Simulation summary

LiCoPO$_4$ in Cc / r2SCAN+U / average volume per atom: 12 Å^3/atom [observed: LiCoPO4 (Pnma): volume 10.11 Å³/atom (300 K, diffraction)]
CeIrGe in Pnma / r2SCAN / average volume per atom: 20 Å^3/atom [observed: volume 19.52 Å³/atom (diffraction)]
Mn$_3$O$_4$F in Cmcm / r2SCAN+U / average volume per atom: 12 Å^3/atom
CrFeB8 in P21 / PBE / average volume per atom: 7 Å^3/atom
CeRhAl$_4$Si$_2$ in P4/mmm / r2SCAN / average volume per atom: 18 Å^3/atom
RbPb$_2$ClF$_4$ in Amm2 / HSEsol / average volume per atom: 21 Å^3/atom
RbK2AlO3 in C2/m / r2SCAN / average volume per atom: 18 Å^3/atom
GdFeSi in P4/nmm / r2SCAN / average volume per atom: 18 Å^3/atom